monoclinic CuGaSiO4 (Cc, no. 9) ((001)-plane biaxial strain: +1%) was studied in r²SCAN, where its a-axis lattice constant equals 6.080 Å, its b-axis lattice constant equals 10.50 Å, its lattice constant c equals 5.660 Å, its crystal density equals 4.685 g/cm^3, its average distance from each atom to its closest neighbor equals 1.693 Å and its minimum first-shell coordination distance d_min of Si equals 1.596 Å.

monoclinic HfTiGe2 (P21/m, no. 11) was studied in PBEsol, where its crystal density equals 9.182 g/cm^3, its average distance from each atom to its closest neighbor equals 2.612 Å, its a-axis lattice constant equals 5.207 Å, its b-axis lattice constant equals 3.803 Å, its lattice constant c equals 6.787 Å and its β (conventional cell) equals 90.47 degrees.

tetragonal Zr3HfO8 (P-4m2, no. 115) ((001)-plane biaxial strain: -1%) was studied in PBEsol, where its atomic volume equals 11 Å^3/atom.

Within PET-OMAD-S (machine-learned potential), antifluorite sodium oxide is found to have an atomic volume of 14 Å^3/atom. When Na2O (Fm-3m) is measured, the volume is 14.25 Å³/atom (diffraction).